{"formula": "CaF2-type cobalt disilicide", "case": "-0.75% (110) biaxial strain", "xc": "PET-MAD-S 1.6 (machine-learned potential)", "remark": "without LO-TO splitting", "highest phonon wavenumber at q = 0 (without LO–TO splitting) [1/cm]": 321}
{"formula": "Sc2FeO3S", "sg": "P-6m2", "xc": "PET-OMat-S (machine-learned potential)", "remark": "doubtful: it relaxed to a cell whose proportions differ from the given one's by over 8%; without LO-TO splitting", "highest phonon wavenumber at q = 0 (without LO–TO splitting) [1/cm]": 490}
{"formula": "TiWCo4", "sg": "F-43m", "xc": "MACE-MPA-0 (machine-learned potential)", "remark": "without LO-TO splitting", "highest phonon wavenumber at q = 0 (without LO–TO splitting) [1/cm]": 356}
{"formula": "WMoCSi", "sg": "P3m1", "xc": "MACE-MPA-0 (machine-learned potential)", "remark": "without LO-TO splitting", "highest phonon wavenumber at q = 0 (without LO–TO splitting) [1/cm]": 505}
{"formula": "ScNbO4", "sg": "Pmc21", "xc": "MACE-MPA-0 (machine-learned potential)", "remark": "without LO-TO splitting", "highest phonon wavenumber at q = 0 (without LO–TO splitting) [1/cm]": 706}
{"formula": "γ-molybdenum monocarbide", "sg": "P-6m2", "xc": "PET-OMat-S (machine-learned potential)", "remark": "without LO-TO splitting", "highest phonon wavenumber at q = 0 (without LO–TO splitting) [1/cm]": 584}
{"formula": "AuInBr4", "sg": "C2/m", "xc": "DFT (LDA)", "remark": "without LO-TO splitting", "highest phonon wavenumber at q = 0 (without LO–TO splitting) [1/cm]": 197}
{"formula": "InGaSeTe", "sg": "R3m", "case": "-3% (0001) biaxial strain", "xc": "DFT (LDA)", "remark": "without LO-TO splitting", "highest phonon wavenumber at q = 0 (without LO–TO splitting) [1/cm]": 268}
{"formula": "matlockite-type BaFI", "xc": "DFT-PBE", "remark": "without LO-TO splitting", "highest phonon wavenumber at q = 0 (without LO–TO splitting) [1/cm]": 237}
{"formula": "TiMoN2", "sg": "P-6m2", "xc": "PET-MAD-S 1.6 (machine-learned potential)", "remark": "without LO-TO splitting", "highest phonon wavenumber at q = 0 (without LO–TO splitting) [1/cm]": 647}
{"formula": "Sc3CdC", "sg": "Pm-3m", "xc": "DFT-PBEsol", "remark": "without LO-TO splitting", "highest phonon wavenumber at q = 0 (without LO–TO splitting) [1/cm]": 412}
{"formula": "rutile (titanium(IV) oxide)", "case": "+3.6% (001) biaxial strain", "xc": "DFT-PBEsol", "remark": "without LO-TO splitting", "highest phonon wavenumber at q = 0 (without LO–TO splitting) [1/cm]": 732, "expt.": "unstrained TiO2 (rutile, P42/mnm): highest zone-centre phonon = 826 cm⁻¹ (Raman)"}